Simulation summary

compound	space group	case	functional	remark	result	experimental value
Fe3GeAl2	P4/mmm	-	HSE06 hybrid DFT	doubtful: the cell isn't fully relaxed	E<sub>form</sub> 0.1 eV/atom	-
Rh1 Ru1 Zr4	P4/mmm	-	DFT (PBEsol)	-	atomic volume 19 Å³ per atom	-
Al3 P1 Sb2	Pmm2	-	PET-OMat-S (machine-learned potential)	-	atomic volume 27 Å³ per atom	-
tetragonal LaVO4	I41/amd	-	PET-OMAD-S (machine-learned potential)	-	κ<sub>l</sub>,avg (300 K) 3.387 W/(m K); κ<sub>lat</sub> ⊥ c at 300 K 2.437 W/(m K); c-axis lattice thermal conductivity at 300 K 5.288 W/(m K); orientation-averaged phonon thermal conductivity at 300 K for isotopically pure material 3.392 W/(m K)	-
B3 beryllium telluride	-	-1.2% biaxial strain in the (110) plane	HSE12s	-	calculated smallest valence-to-conduction band gap at the same k-point 4.342 eV	unstrained BeTe (F-43m): smallest direct gap = 4.1 eV (298 K)
mercuric telluride	P4<sub>2</sub>/mnm	-	DFT (PBEsol)	-	atomic volume 37 Å³ per atom	HgTe (F-43m): volume = 33.85 Å³/atom (diffraction)
O2 Rb1 Sc1	P6<sub>3</sub>/mmc	at 4.5 GPa	HSE06 hybrid DFT	-	a-axis lattice constant 3.211 angstrom; c-axis lattice parameter 12.59 angstrom; volumetric mass density 4.801 g cm⁻³; average nearest-neighbor distance ⟨d<sub>NN</sub>⟩ 2.301 angstrom; shortest Sc–neighbor distance in the first coordination shell 2.139 angstrom; longest Sc–X distance (X = first-shell neighbor) 2.139 angstrom	O2 Rb1 Sc1 (P63/mmc) at ambient pressure: a = 3.251, c = 12.786 Å (diffraction)
Hf2 N4 Ta3	P-3m1	-	DFT-LDA	-	electronic density of states near the Fermi level (within about 0.2 eV) 0.339 states/eV per atom	-
Ag1 La1 Y1 Zn1	F-43m	-	r2SCAN meta-GGA	-	ρ(300 K) 48 μΩ·cm	-
BBr3	P63/m	at 1 GPa	TASK	-	calculated smallest valence-to-conduction band gap at the same k-point 5.250 eV	-
RuNO2F6	Cmmm	at 6 GPa	r2SCAN+D3(BJ)	-	a-axis lattice constant 6.197 angstrom; unit cell dimension b 6.610 angstrom; c-axis lattice parameter 5.336 angstrom; volumetric mass density 3.967 g cm⁻³; average nearest-neighbor distance ⟨d<sub>NN</sub>⟩ 1.632 angstrom	-
lanthanum oxide bromide	P4/nmm	at 0.5 GPa	r2SCAN meta-GGA	-	lowest zone-center optical phonon frequency (negative if imaginary) 92.61 cm^-1	-
MgB2GeO6	R-3	-	B1WC	-	calculated smallest valence-to-conduction band gap at the same k-point 6.451 eV	-
chalcopyrite copper gallium disulfide	I-42d	-	vdW-DF3-opt1	-	calculated smallest valence-to-conduction band gap at the same k-point 0.735 eV	band gap = 2.48 eV (chalcopyrite, polycrystal, 300 K, direct, photoacoustic spectroscopy)
Ca1 Co1 P2 Rh1	I-4m2	+4.5% shear strain between [110] and [001]	HSE06 hybrid DFT	-	calculated band gap 0.0 eV	-
Mg1 Si1 Te4 Tl2	I-42m	-3% uniaxial strain along [100]	r2SCAN meta-GGA	-	energy difference ΔE with respect to the unstrained lattice 2.481 meV/atom; tension-positive uniaxial stress -0.836 GPa	-
Mo2RhNi	Pmmm	-	r2SCAN meta-GGA	without LO-TO splitting	highest phonon wavenumber at q = 0 (without LO–TO splitting) 243 cm^-1	-
carborundum	Imm2	-	DFT (PBEsol)	-	atomic volume 11 Å³ per atom	SiC (27-layer polytype, R3m): volume = 10.34 Å³/atom (diffraction)
Al1 O6 Sr2 W1	Fm-3m	-	DFT (PBEsol)	-	compression modulus 188 GPa	-
Al1 Co1 Ta1	Imma	-	RPA@r2SCAN	-	E<sub>form</sub> -0.3 eV/atom	-
Cu1 In1 O1 S1	C2/m	-	DD-r2SCANH	-	calculated band gap 2.1 eV	-
Ag1 Cu1 Se4 Si1 Zn1	I-4	-	TASK	-	hole effective mass m<sub>h</sub>* harmonically averaged over directions 1.078 m_e	-
B3 V1	R-3m	-	BLYP	-	E<sub>form</sub> -0.4 eV/atom	-
scheelite-type calcium molybdenum oxide	I4<sub>1</sub>/a	-	DFT-LDA	-	CBM effective mass 2.61 m_e	-